Calculated properties

CoNi4 (R-3m)
functional: PBEsol
a-axis length: 2.446 angstrom
c: 30.02 angstrom
ρ: 9.406 g/cm³
mean NN distance: 2.442 angstrom
distance from cobalt to the closest atom in its first coordination shell: 2.439 angstrom
largest Co–ligand distance in the first coordination shell: 2.446 angstrom

antiperovskite Sr3SnO (Pm-3m)
functional: r2SCAN
a-axis length: 5.147 angstrom
ρ: 4.842 g/cm³
mean NN distance: 2.787 angstrom
experimental value: a = 5.137 Å (300 K, synchrotron powder XRD), density = 4.78 g/cm³ (perovskite type)

Be2HgZn2Se5 (R3m), +0.75% uniaxial strain along [11-20]
functional: r2SCAN
a-axis length: 3.918 angstrom
c: 48.92 angstrom
ρ: 5.671 g/cm³
mean NN distance: 2.352 angstrom
distance from mercury to the closest atom in its first coordination shell: 2.600 angstrom
largest Hg–ligand distance in the first coordination shell: 2.624 angstrom

monoclinic Cd₃Hg₂Se₂Te₃ (No. 8), biaxially strained by +0.8% in the (001) plane
functional: r2SCAN
a-axis length: 7.914 angstrom
unit-cell parameter b: 4.569 angstrom
c: 18.52 angstrom
ρ: 6.409 g/cm³
mean NN distance: 2.750 angstrom
distance from cadmium to the closest atom in its first coordination shell: 2.657 angstrom

rhombohedral tin disulfide (No. 166), biaxially strained by +1.5% in the (10-10) plane
functional: r2SCAN+D3(BJ)
a-axis length: 3.659 angstrom
c: 54.30 angstrom
ρ: 4.298 g/cm³
mean NN distance: 2.559 angstrom
distance from tin to the closest atom in its first coordination shell: 2.559 angstrom
largest Sn–ligand distance in the first coordination shell: 2.584 angstrom
experimental value: unstrained SnS2 (18R, R-3m): a = 3.647, c = 53.118 Å; unstrained SnS2 (berndtite, P-3m1): density = 4.5 g/cm³ (synthetic)

CV2 (P-3m1)
functional: r2SCAN
a-axis length: 2.880 angstrom
c: 4.504 angstrom
ρ: 5.847 g/cm³
mean NN distance: 2.021 angstrom
experimental value: a = 2.9, c = 4.587 Å (Mo2C type), density = 5.75 g/cm³ (Mo2C type, x-ray)

monoclinic Ge₄SeTe₃ (No. 6), uniaxial strain ε = +0.8% along [100]
functional: r2SCAN+rVV10
a-axis length: 4.348 angstrom
unit-cell parameter b: 4.104 angstrom
c: 12.00 angstrom
ρ: 5.837 g/cm³
mean NN distance: 2.710 angstrom
distance from tellurium to the closest atom in its first coordination shell: 2.759 angstrom

trigonal ZrTiVN₃ (No. 156), biaxially strained by +1.6% in the (0001) plane
functional: r2SCAN
a-axis length: 3.116 angstrom
c: 7.322 angstrom
ρ: 6.258 g/cm³
mean NN distance: 2.151 angstrom
distance from nitrogen to the closest atom in its first coordination shell: 2.117 angstrom
largest N–ligand distance in the first coordination shell: 2.258 angstrom

YOBr (P4/nmm)
functional: HSE06+D3
a-axis length: 3.818 angstrom
c: 8.540 angstrom
ρ: 4.929 g/cm³
mean NN distance: 2.531 angstrom
experimental value: a = 3.845, c = 8.255 Å (tetragonal, PbFCl type, single crystal)

rhombohedral Mg₂ZrPbO₆ (No. 146)
functional: HSE06
a-axis length: 5.323 angstrom
c: 14.29 angstrom
ρ: 6.292 g/cm³
mean NN distance: 2.049 angstrom
distance from magnesium to the closest atom in its first coordination shell: 2.044 angstrom
largest Mg–ligand distance in the first coordination shell: 2.193 angstrom

rhombohedral Sr₃BiO₆ (No. 148), uniaxial strain ε = +0.5% along [0001]
functional: r2SCAN
a-axis length: 6.216 angstrom
c: 14.88 angstrom
ρ: 5.683 g/cm³
mean NN distance: 2.216 angstrom
distance from bismuth to the closest atom in its first coordination shell: 2.103 angstrom
largest Bi–ligand distance in the first coordination shell: 2.103 angstrom

tetragonal Cr₄Ru (No. 87)
functional: r2SCAN
a-axis length: 6.428 angstrom
c: 2.848 angstrom
ρ: 8.724 g/cm³
mean NN distance: 2.458 angstrom
distance from ruthenium to the closest atom in its first coordination shell: 2.552 angstrom
largest Ru–ligand distance in the first coordination shell: 2.848 angstrom

tetragonal SrRhIrGe₂ (No. 119), biaxially strained by +1.5% in the (110) plane
functional: r2SCAN
a-axis length: 4.216 angstrom
c: 11.01 angstrom
ρ: 8.967 g/cm³
mean NN distance: 2.629 angstrom
distance from strontium to the closest atom in its first coordination shell: 3.300 angstrom
largest Sr–ligand distance in the first coordination shell: 3.466 angstrom

tetragonal silicon carbide (No. 115), biaxially strained by +0.5% in the (001) plane
functional: r2SCAN
a-axis length: 2.940 angstrom
c: 9.855 angstrom
ρ: 3.126 g/cm³
mean NN distance: 1.804 angstrom
distance from carbon to the closest atom in its first coordination shell: 1.714 angstrom
largest C–ligand distance in the first coordination shell: 1.864 angstrom
experimental value: unstrained SiC (phase not stated): density = 3.21 g/cm³ (pore-free)

orthorhombic potassium niobate (No. 38), under 10 GPa
functional: HSE06
a-axis length: 3.910 angstrom
unit-cell parameter b: 5.564 angstrom
c: 5.573 angstrom
ρ: 4.931 g/cm³
mean NN distance: 2.064 angstrom
distance from niobium to the closest atom in its first coordination shell: 1.882 angstrom
experimental value: KNbO3 (orthorhombic, Amm2) at ambient pressure: density = 4.617 g/cm³; KNbO3 (perovskite, Amm2): a = 4.007 Å (on the paper's own axes)

VPt2Al4 (R-3m)
functional: PBEsol
remark: not the ground state
a-axis length: 4.255 angstrom
c: 20.50 angstrom
ρ: 8.512 g/cm³
mean NN distance: 2.546 angstrom
distance from platinum to the closest atom in its first coordination shell: 2.525 angstrom
largest Pt–ligand distance in the first coordination shell: 2.953 angstrom

orthorhombic BiTaSe₄ (No. 52)
functional: PBEsol
a-axis length: 7.411 angstrom
unit-cell parameter b: 14.79 angstrom
c: 5.632 angstrom
ρ: 7.594 g/cm³
mean NN distance: 2.579 angstrom

monoclinic Ag₃Cd₂AsO₆ (No. 12)
functional: HSE06
a-axis length: 5.619 angstrom
unit-cell parameter b: 9.788 angstrom
c: 6.487 angstrom
ρ: 7.041 g/cm³
mean NN distance: 1.985 angstrom
lattice parameter β (conventional cell): 108.0 °

Cr4Mo3 (C2/m)
functional: r2SCAN
a-axis length: 8.948 angstrom
unit-cell parameter b: 4.208 angstrom
c: 4.964 angstrom
ρ: 8.860 g/cm³
mean NN distance: 2.552 angstrom
lattice parameter β (conventional cell): 96.02 °

triclinic Ti₂PdS₆ (No. 2)
functional: HSE06+D3
a-axis length: 3.230 angstrom
unit-cell parameter b: 5.961 angstrom
c: 9.650 angstrom
ρ: 3.783 g/cm³
mean NN distance: 2.280 angstrom

monoclinic silicon tetrafluoride (No. 15)
functional: r2SCAN+D3(BJ)
remark: doubtful
a-axis length: 8.800 angstrom
unit-cell parameter b: 4.237 angstrom
c: 8.171 angstrom

trigonal Fe₂Ga₃ (No. 164)
functional: PBEsol
a-axis length: 4.087 angstrom
c: 4.879 angstrom
ρ: 7.549 g/cm³
mean NN distance: 2.395 angstrom

rhombohedral AlB₃As₄ (No. 160), uniaxial strain ε = +2% along [1-100]
functional: HSE06
a-axis length: 3.561 angstrom
c: 35.18 angstrom
ρ: 4.684 g/cm³
mean NN distance: 2.109 angstrom
distance from arsenic to the closest atom in its first coordination shell: 2.069 angstrom
largest As–ligand distance in the first coordination shell: 2.314 angstrom

tetragonal perovskite SZO, under 6 GPa
functional: r2SCAN
a-axis length: 5.698 angstrom
c: 8.299 angstrom
ρ: 5.592 g/cm³
mean NN distance: 2.174 angstrom
distance from zirconium to the closest atom in its first coordination shell: 2.074 angstrom
largest Zr–ligand distance in the first coordination shell: 2.075 angstrom
experimental value: SrZrO3 (tetragonal perovskite, I4/mcm) at ambient pressure: density = 5.3 g/cm³ (1173 K, theoretical density); SrZrO3 (tetragonal, I4/mcm) at ambient pressure: a = 5.85, c = 8.295 Å (high-temperature form, above 900 C)

orthorhombic Sr₄AgCu₃ (No. 25), uniaxial strain ε = +1% along [100]
functional: r2SCAN
a-axis length: 4.499 angstrom
unit-cell parameter b: 4.497 angstrom
c: 11.56 angstrom
ρ: 4.606 g/cm³
mean NN distance: 2.895 angstrom
distance from copper to the closest atom in its first coordination shell: 2.525 angstrom

orthorhombic Y₂TaN₃O (No. 71)
functional: HSE06
a-axis length: 3.875 angstrom
unit-cell parameter b: 3.977 angstrom
c: 12.24 angstrom
ρ: 7.339 g/cm³
mean NN distance: 2.057 angstrom
distance from yttrium to the closest atom in its first coordination shell: 2.181 angstrom

orthorhombic Hf₃Ru₄Ge₄ (No. 71)
functional: r2SCAN
a-axis length: 3.876 angstrom
unit-cell parameter b: 6.973 angstrom
c: 13.22 angstrom
ρ: 11.44 g/cm³
mean NN distance: 2.534 angstrom

monoclinic Ti₃NbFe (No. 12)
functional: r2SCAN
a-axis length: 15.73 angstrom
unit-cell parameter b: 2.994 angstrom
c: 6.758 angstrom
ρ: 6.255 g/cm³
mean NN distance: 2.596 angstrom
lattice parameter β (conventional cell): 102.8 °

monoclinic MgV₂P₂O₁₀ (No. 12), uniaxial strain ε = +2% along [010]
functional: HSE06
a-axis length: 8.794 angstrom
unit-cell parameter b: 6.489 angstrom
c: 6.336 angstrom
ρ: 3.261 g/cm³
mean NN distance: 1.581 angstrom
distance from vanadium to the closest atom in its first coordination shell: 1.594 angstrom

monoclinic K₃Ag₂AuAs₂ (No. 12), biaxially strained by -2.4% in the (001) plane
functional: r2SCAN
a-axis length: 10.30 angstrom
unit-cell parameter b: 5.793 angstrom
c: 8.054 angstrom
ρ: 5.279 g/cm³
mean NN distance: 2.886 angstrom
distance from arsenic to the closest atom in its first coordination shell: 2.525 angstrom

triclinic Ag₂CuPO₄ (No. 1), uniaxial strain ε = -1.6% along [001]
functional: HSE06
a-axis length: 4.931 angstrom
unit-cell parameter b: 4.939 angstrom
c: 5.386 angstrom
ρ: 5.910 g/cm³
mean NN distance: 1.787 angstrom
distance from silver to the closest atom in its first coordination shell: 2.329 angstrom

hexagonal Na₃Sc₃Ga₂N₆ (No. 174), biaxially strained by -0.8% in the (0001) plane
functional: r2SCAN
a-axis length: 6.848 angstrom
c: 4.541 angstrom
ρ: 3.848 g/cm³
mean NN distance: 2.017 angstrom
distance from gallium to the closest atom in its first coordination shell: 1.861 angstrom
largest Ga–ligand distance in the first coordination shell: 1.901 angstrom